First-principles data

We ran DFT-r2SCAN on orthorhombic OSm3Zn [Cmcm, No. 63] and found that its elastic shear modulus is 36 GPa and its Young's modulus is 91 GPa.

We ran DFT-r2SCAN on the (102) facet of monoclinic N3Sc3Zr [C2/m, No. 12] and found that its surface energy is 1.45 J/m^2.

When tetragonal AuF4Na [I4/mcm, No. 140] is calculated with PBE0, the magnetization M is 0.00 μB per atom.

We ran DFT-r2SCAN on the (100) surface of Ba2H2O [Ibam] and found that its surface energy is 0.44 J/m^2.

We ran r2SCAN+rVV10 on SrCu4As2 [R-3m] and found that its E_f is -0.42 eV/atom.

We ran DFT-r2SCAN on the (11-1) facet of monoclinic OsPt2Sc8 [C2/m, No. 12] and found that its work function is 2.85 eV.

We ran r2SCAN's bands fitted to HSE06's (with spin-orbit coupling) on tetragonal Ag4O4Si [P42/n, No. 86] and found that its input bandgap (HSE06+SOC) is 1.84 eV.

We ran DFT-r2SCAN on the (001) facet of monoclinic Al3Au7Ca2 [P2/m, No. 10] and found that its work function is 4.51 eV.

When monoclinic As3Cd2PSn2 [C2, No. 5] is calculated with r2SCAN+rVV10, the lattice thermal conductivity along the a axis at 300 K from the Boltzmann transport equation with r2SCAN is 8.60 W/m-K, the r2SCAN lattice thermal conductivity κL in the b direction at 300 K from the phonon Boltzmann equation is 8.18 W/m-K, the lattice contribution to the c-axis thermal conductivity at 300 K from Boltzmann transport theory at the r2SCAN level is 7.89 W/m-K, the MFP below which phonons contribute 50% of κ_lat at 300 K (r²SCAN, BTE) is 234.5 nm, the mean κ_lat at 300 K with no phonon–isotope scattering (r2SCAN phonon BTE) is 8.32 W/m-K and the four-phonon contribution to the total scattering rate of heat-carrying phonons at 300 K (dispersion-corrected r2SCAN) is 19.9 %.

When hexagonal Mg2O8Sn3 [P63mc, No. 186] is calculated with DFT-r2SCAN, the volumetric mass density is 5.61 g/cc, the decomposition energy (negative if stable) is 67 meV per atom and the E_coh is 4.91 eV/atom.

We ran DFT-r2SCAN on monoclinic AlCa3N3 [P21/c, No. 14] and found that its Debye sound velocity is 4.60 km/s, its fastest elastic wave speed in any crystal direction is 8.05 km/s, its slowest speed of sound in any crystal direction is 3.30 km/s, its polycrystalline specific acoustic impedance ρv_L is 23.2 MRayl and its Cahill minimum thermal conductivity κ_min at 300 K is 1.19 W/m-K.

We ran r2SCAN+U on orthorhombic YMnO3 [Pnma] and found that its elastic shear modulus is 78 GPa and its Young's modulus is 204 GPa.

When Ta4AlC2 [Cmcm] is calculated with Eliashberg theory (on r2SCAN's linear response, with PBEsol's spin-orbit correction), the Sommerfeld coefficient γ (r2SCAN, SOC-corrected where applicable) is 7.37 mJ/(mol K²), the anisotropic Migdal–Eliashberg critical temperature Tc (r²SCAN, SOC-corrected where applicable) is 0.4 K, the electron-phonon coupling constant is 0.40, the Tc (isotropic Migdal–Eliashberg) is 0.3 K, the defect-free London length λL calculated with r2SCAN, including the spin-orbit correction if any is 75 nm and the clean-limit coherence length (r2SCAN, with any SOC correction) is 1145 nm.

When the (001) facet of orthorhombic CdCu2GeSe2Te2 [Fmm2, No. 42] is calculated with r2SCAN+rVV10, the surface energy is 0.45 J/m^2.

When orthorhombic B4Mg [Pnma, No. 62] is calculated with DFT-r2SCAN, the volumetric mass density is 2.53 g/cc, the decomposition energy (negative if stable) is -7 meV per atom and the E_coh is 5.47 eV/atom. When it is measured, the density is 2.495 g/cm³ (pycnometry).

We ran Boltzmann equation in r2SCAN on orthorhombic B4CrY [Pbam, No. 55] and found that its r2SCAN BTE coherent share of κ_lat at 300 K is 0.75 % and its mean relative phonon linewidth at 300 K (BTE, r2SCAN) is 0.31 %.

We ran r2SCAN+rVV10 on the (010) facet of wolframite-type MoO4Zn and found that its surface energy is 0.62 J/m^2.

We ran DFT-r2SCAN on the (211) facet of tetragonal GeTa2 [I4/mcm, No. 140] and found that its work function is 4.36 eV.

When L12 FeNi3 (j: 0.4, double counting: fixed, bands: r2scan, kelvin: 600) is calculated with r2SCAN+DMFT at 600 K with J = 0.4 eV and a fixed double counting, the relative change in ρ at one-tenth of the assumed scattering rate is 34 % and the electronic thermal conductivity κe in the paramagnetic state at 600 K from DMFT is 35.7 W/m-K.

When rock-salt SSc is calculated with DFT-r2SCAN, the V/N is 17.7 Å^3/atom. Measurements on it find a volume of 17.23 Å³/atom (diffraction).

When laitakarite (Bi4SSe2) is calculated with vdW-DF3-opt2, the E_f is -0.28 eV/atom.

We ran r2SCAN+rVV10 on tetragonal Ga2GeTe [I-42d, No. 122] and found that its lattice thermal conductivity along the a axis at 300 K from the Boltzmann transport equation with r2SCAN is 11.06 W/m-K, its r2SCAN lattice thermal conductivity κL in the b direction at 300 K from the phonon Boltzmann equation is 11.06 W/m-K, its lattice contribution to the c-axis thermal conductivity at 300 K from Boltzmann transport theory at the r2SCAN level is 9.57 W/m-K, its MFP below which phonons contribute 50% of κ_lat at 300 K (r²SCAN, BTE) is 91.4 nm, its mean κ_lat at 300 K with no phonon–isotope scattering (r2SCAN phonon BTE) is 10.89 W/m-K and its relative weight of four-phonon processes in the scattering of heat-conducting phonons at 300 K (r2SCAN Boltzmann transport) is 10.9 %.

We ran DFT-r2SCAN on the (20-3) facet of monoclinic In5Pd2Sc4 [P2/m, No. 10] and found that its work function is 3.99 eV.

When tetragonal Be4CdTe5 [I-4, No. 82] (temperature: 300) is calculated with Boltzmann equation in r2SCAN+rVV10, the lattice thermal conductivity (κxx + κyy + κzz)/3 at 300 K (r2SCAN, BTE) is 11.72 W/m-K, the 300 K lattice thermal conductivity (LTC) in the lowest-κ direction from r2SCAN Boltzmann transport calculations is 11.26 W/m-K, the ratio of largest to smallest principal lattice thermal conductivity at 300 K from the phonon Boltzmann equation at the r²SCAN level is 1.06, the mean relative phonon linewidth at 300 K (BTE, r2SCAN) is 0.57 % and the r2SCAN BTE coherent share of κ_lat at 300 K is 0.70 %.